First-principles data

At the r2SCAN level, InAlP2 (No. 115) (at p = 2 GPa) shows a cell length a of 3.982 Å, a c lattice constant of 5.642 Å, a theoretical density of 3.781 g/cm3 and an average nearest-neighbor distance of 2.405 Å. At the HSE06 level, ZrPt6Cu (No. 123) (at p = 16 GPa) shows a calculated energy gap of 0.00 eV. At the PBEsol level, Tl2SCl4Br2 (No. 139) shows a compression modulus of 20 GPa. At the rev-vdW-DF2 level, HfPt2Se4Te2 (No. 8) ((001)-plane biaxial strain: +1%) shows a density of states within about 0.2 eV of the Fermi energy of 0.235 states/eV per atom, a strain energy of 1.408 meV per atom and an average of the two in-plane principal stresses (tension taken as positive) of 1.052 GPa. According to PBEsol, KYbO2 (No. 166) (cell parameters taken from RbYbO2) (remark: 4f levels left out) has a harmonic average of the effective mass of holes over crystal directions of 0.924 m_e. According to r2SCAN, Rh2CoAgAl4 (No. 166) has a density of states within about 0.2 eV of the Fermi energy of 0.500 states/eV per atom. At the r2SCAN level, CdTiO3 (Pnma) (+0.8% uniaxial strain along [001]) shows a strong optical absorption onset E_onset at 10 μm⁻¹ of 3.003 eV, a power reflection coefficient at 589 nm of 21.63 %, a 589 nm refractive index of 2.739, a k at 589 nm of 0.000, a 193 nm refractive index of 1.815 and a k at 193 nm of 1.178. At the PBEsol level, Rb2TiClBr5 (I4mm) shows a Debye temperature derived from elastic moduli of 138.4 K. At the r2SCAN level, Ti2Mn2Ir2GaSi (No. 21) (parallel spin configuration) shows a magnetic moment per atom of 0.11 μ_B/atom. At the rev-vdW-DF2 level, CdMgSe2 (No. 59) (cell parameters taken from PbMgSe2) (remark: doubtful: the gap is so narrow that the bands may be crossed or inverted) shows a calculated energy gap of 0.06 eV. According to MACE-MPA-0 (machine-learned potential), SrPdAgAsSb (No. 129) (remark: without LO-TO splitting) has a top zone-centre optical mode of 155 cm^-1. At the mBEEF level, Ti2CoIrGe2 (No. 26) shows a volume per atom of 14.1 Å^3/atom. Experimentally, AgCNS (Pnnm) has a = 7.043, b = 11.219, c = 4.083 Å (diffraction, on the paper's own axes). Experimentally, AgCNS (C2/c) has a density of 3.746 g/cm³. At the r2SCAN level, orthorhombic AgCNS shows a cell length a of 6.938 Å, a b-axis length of 11.25 Å, a c lattice constant of 4.109 Å, a theoretical density of 3.437 g/cm3, an average nearest-neighbor distance of 1.541 Å and a minimum first-shell distance around S of 1.644 Å. At the MS0 level, RuO2 (No. 12) shows a density of states within about 0.2 eV of the Fermi energy of 0.484 states/eV per atom. According to HSE06, Sr6FeCoC8 (No. 2) has a calculated energy gap of 0.00 eV. According to SCAN, K2SCl4Br2 (No. 139) (remark: doubtful: it includes the strain energy of another functional's geometry) has an E_form of -1.12 eV atom⁻¹. According to PBEsol, Rh2CuAl (No. 10) (remark: doubtful) has a mean magnitude of the group velocity on the Fermi surface of 4.153 10⁵ m/s. According to PBEsol, Mn3Se4 (No. 227) (remark: not the ground state) has an E_form of -0.31 eV atom⁻¹. According to HSE06, Sr3MnN3 (No. 176) ((0001)-plane biaxial strain: +1%) has a magnetic moment per atom of 0.29 μ_B/atom. At the LAK level, Rb2GeBr2I2 (No. 139) (ε_biax = +2% in the (001) plane, all other strains zero) shows an average electron effective mass of 0.24 m_e. According to OFR2, HfIrNi (No. 63) has a density of states within about 0.2 eV of the Fermi energy of 0.695 states/eV per atom. At the PBEsol level, ScCoGa5 (P4/mmm) shows a density of states within about 0.2 eV of the Fermi energy of 0.286 states/eV per atom. According to MACE-MPA-0 (machine-learned potential), Sc9Al3N2 (No. 164) ((0001)-plane biaxial strain: +1.5%) has a volume per atom of 19.2 Å^3/atom. At the r2SCAN level, KLaS2 (No. 166) shows an average electron effective mass of 0.70 m_e.